According to DFT (PBE), Hf1 O6 Sr2 Ti1 in P4/mmm, no. 123 (+3% biaxial strain in the (110) plane) has an electron effective mass m* of 0.72 mₑ. According to DFT (PBEsol), N2 Nb1 Zr1 in P4/mmm, no. 123 has a mean atomic volume of 11.1 Å3/atom. In the lab, ScN (Fm-3m) shows a volume of 10.94 Å³/atom (diffraction). According to SevenNet-0 (machine-learned potential), h-ScN in P63/mmc has a mean atomic volume of 13.5 Å3/atom. According to DFT (PBEsol), ZnCdO2 in P4/mmm (at 3 GPa) has a ΔV/V_0 of -1.764 %.